Computed values

crystal  symmetry  system  functional  remark  result  observed
IrSbAs  P21/c  -  HSE06 hybrid DFT  -  calculated smallest direct gap 1.35 eV  -
BiHgS2Cl  P21/m  -  vdW-DF3-opt2  -  calculated smallest direct gap 1.62 eV  -
Ca(ClO4)2  I-4m2, #119  -  r2SCAN meta-GGA  -  calculated smallest direct gap 6.51 eV  -
BaTe2  I4/mcm, #140  -  HSE06 hybrid DFT  -  calculated smallest direct gap 1.94 eV  -
NaLi2NbO4  Pmn2_1, #31  -  HSE06 hybrid DFT  -  calculated smallest direct gap 6.70 eV; density ρ 3.19 g cm⁻³; E_hull (compound itself excluded from the hull) 12 meV per atom  -
SnBr4  P21/c  -  r2SCAN+rVV10  -  calculated smallest direct gap 2.89 eV  -
BaYAgTe3  Cmcm, #63  -  HSE06 hybrid DFT  -  calculated smallest direct gap 1.70 eV  -
CaBiO2Br  I4mm  -  HSE06 hybrid DFT  -  calculated smallest direct gap 3.48 eV  -
Cu2GaI5  C2, #5  -  HSE06+D3  -  calculated smallest direct gap 2.50 eV; density ρ 5.49 g cm⁻³; E_hull (compound itself excluded from the hull) 36 meV per atom  -
NaTe3  P-3c1, #165  -  HSE06 hybrid DFT  -  calculated smallest direct gap 0.98 eV  -
Ba2PbTiO6  Fm-3m, #225  -  DFT (PBE)  -  calculated smallest direct gap 1.37 eV  -
POF2  P2_1, #4  -  HSE06 hybrid DFT  -  calculated smallest direct gap 7.19 eV  -
LiNbI2Br4  P1  -  HSEsol  -  calculated smallest direct gap 1.67 eV; density ρ 4.39 g cm⁻³; E_hull (compound itself excluded from the hull) 19 meV per atom  -
MoTcCl7  C2/m, #12  -  r2SCAN+rVV10  -  calculated smallest direct gap 1.35 eV  -
CaPbF6  P42/m  -  r2SCAN+rVV10  -  calculated smallest direct gap 3.38 eV  -
Ba3Er2O6  Cmce, #64  -  HSE06 hybrid DFT  4f levels left out  calculated smallest direct gap 3.98 eV  -
Li4ZnF6  R3, #146  -  r2SCAN meta-GGA  -  calculated smallest direct gap 6.90 eV  -
Ca2MgWO6  R3  -  HSE06 hybrid DFT  -  calculated smallest direct gap 4.90 eV  -
K4PtSe5  Pmma, #51  NSP calculation  r2SCAN+rVV10  -  calculated smallest direct gap 1.26 eV  -
CsAlCl4  P4/n  -  HSE06 hybrid DFT  -  calculated smallest direct gap 7.04 eV  -
CaMgSi  Pnma, #62  -  r2SCAN meta-GGA  -  calculated smallest direct gap 0.18 eV  band gap = 0.26 eV (photoemission)
CaTiO3  P4/mbm, #127  -  HSE06 hybrid DFT  -  calculated smallest direct gap 3.71 eV; density ρ 4.06 g cm⁻³  CaTiO3 (Pnma): density = 4.1 g/cm³ (293 K); CaTiO3 (orthorhombic perovskite, Pnma): smallest direct gap = 3.5 eV (Gamma-Gamma, approximate)
BPS4  P-43n, #218  -  r2SCANh  -  calculated smallest direct gap 3.98 eV; density ρ 2.02 g cm⁻³; E_hull (compound itself excluded from the hull) 36 meV per atom  BPS4 (alloy, Ibam): band gap = 3.3 eV (UV-vis-NIR spectroscopy); BPS4 (α, orthorhombic, I222): density = 2.12 g/cm³ (calculated from measured lattice parameters, X-ray)
Na3Al(BO3)2  P-3m1, #164  -  HSE06 hybrid DFT  -  calculated smallest direct gap 4.62 eV  -